DFT results

Compound; Space group; System; Functional; Remark; Result; experiment
Mg3Zn2O5; R-3m; -; GGA-PBEsol; -; "hole mass (harmonic mean over directions) 1.093 m_e; shear modulus (Hill average) 91.06 GPa; Young's modulus (Hill average) 231.5 GPa; elastic constant C11 312.7 GPa; elastic constant C12 102.2 GPa"; -
HfIrPtAu; No. 47; -; GGA-PBEsol; -; bulk modulus 247 GPa; -
RbGeSbBr6; No. 149; uniaxial ε_[0001] = +2%, ε_⊥ = 0; r2SCAN+D3(BJ)-ATM; -; "mean electronic relative permittivity 3.736; long-wavelength refractive index (mean over directions) 1.933"; -
Hf3CN2; No. 189; -; TM; -; volume 12.1 Å³ per atom; -
In2SiGeS6; Cm; -; HSE06+D3(BJ); -; theoretical band gap 2.04 eV; -
CsRbGeCl4; I4mm; -1% uniaxial strain along [110]; r²SCAN; -; lowest optical phonon at the zone centre (negative if imaginary) -112.8 cm⁻¹; -
La10PN; No. 10; -; HSE; -; volume 35.1 Å³ per atom; -
LaCo2Ga2B; No. 123; +3.38% [100]/[001] shear strain; PBEsol+SOC; -; "density of states within about 0.2 eV of the Fermi level 0.561 states/eV per atom; largest spin moment on one atom 0.681 μB; largest orbital moment on one atom, in size 0.033 μB"; -
Hf2VCN2; No. 8; -; GGA-PBEsol; -; "density of states within about 0.2 eV of the Fermi level 0.693 states/eV per atom; shear modulus (Hill average) 120.7 GPa; Young's modulus (Hill average) 311.5 GPa; Drude plasma energy (mean over directions) 2.598 eV; resistivity times mean free path, ρλ (mean over directions) 14.62 10⁻¹⁶ Ω m²; Poisson's ratio (Hill average) 0.290"; -
HfCu2In; No. 225; -; r²SCAN; -; electrons' mean free path at 300 K 9.961 nm; -
HgHfCl6; No. 148; -; GGA-PBEsol; -; "lattice constant a 6.322 Å; lattice constant c 17.34 Å; density 4.912 g/cm³; mean distance to the nearest neighbour 2.472 Å"; -
MgBeCd4Se2Te4; No. 5; -; r²SCAN; -; electron effective mass 0.13 electron masses; -
YZnNS; No. 166; -; rVV10; -; bulk modulus 49 GPa; -
Ge4RuP4; No. 1; -1.5% equibiaxial strain in (001); r²SCAN; -; volume 17.8 Å³ per atom; -
Sc2CuAuC; No. 123; 4 GPa; GGA-PBEsol; -; density of states within about 0.2 eV of the Fermi level 0.535 states/eV per atom; -
Mg4Sb2O; No. 139; -; GGA-PBEsol; -; "shear modulus (Hill average) 32.62 GPa; Young's modulus (Hill average) 84.15 GPa; elastic constant C11 116.0 GPa; elastic constant C12 27.99 GPa; elastic constant C13 49.46 GPa"; -
Cs2LiAuF6; No. 139; +6.75% [110]/[001] shear strain; r²SCAN; -; static dielectric constant 11.6; -
Rb2AuCuSe2; No. 12; -; r²SCAN; -; "lowest optical phonon at the zone centre (negative if imaginary) 25.73 cm⁻¹; mean electronic relative permittivity 4.435; long-wavelength refractive index (mean over directions) 2.106"; -
InGaS3; No. 36; uniaxial ε_[100] = -3%, ε_⊥ = 0; r2SCAN+D3(BJ); -; lowest optical phonon at the zone centre (negative if imaginary) 43.34 cm⁻¹; -
Sc2TiN2; No. 71; constrained to the Sc2ZrN2 lattice; r²SCAN; -; "mean distance to the nearest neighbour 2.238 Å; mean distance from the Ti site to its 4 nearest neighbours 2.237 Å"; -
YScGe2O7; C2; -; r²SCAN; -; electron effective mass 0.48 electron masses; -
YInGaAlN4; No. 6; -; HISS; -; volume 13.2 Å³ per atom; -
Pb2CdS2Se; No. 164; -; LDA (VWN); -; electron effective mass 0.24 electron masses; -
NiCuGaAl; No. 216; -; SevenNet-l3i5 (machine-learned potential); without LO-TO splitting; highest zone-center phonon 279 cm⁻¹; -
InScCu2O2Te2; No. 99; 10 GPa; HSE; -; density of states within about 0.2 eV of the Fermi level 0.177 states/eV per atom; -
zinc molybdenum oxide; No. 88; 8 GPa; GGA-PBEsol; without LO-TO splitting; highest zone-center phonon 852 cm⁻¹; ZnMoO4 (P2/c) at ambient pressure: highest zone-centre phonon = 878 cm⁻¹ (powder, FT-Raman)
Au4Si; No. 121; -; PET-OMat-S (machine-learned potential); -; volume 18.5 Å³ per atom; -
ordered Cs0.5Rb0.5LiZnO2; No. 21; -2% axial strain in the [001] direction; r2SCAN+D3(BJ)-ATM; -; volume 14.3 Å³ per atom; -
P; R-3m; at 2 GPa; DD-r2SCANH; -; theoretical band gap 2.70 eV; P (black phosphorus) at ambient pressure: band gap = 0.3 eV (multilayer)
HfTiNbCu; No. 99; -; HSEsol; -; volume 16.8 Å³ per atom; -
MgBeSi2As4; No. 82; -; rMS-RPBEl; -; formation energy -0.25 eV per atom; -
ZrWMo; No. 107; -; GGA-PBEsol; -; phonon-limited resistivity at 300 K 9.1 μΩ cm; -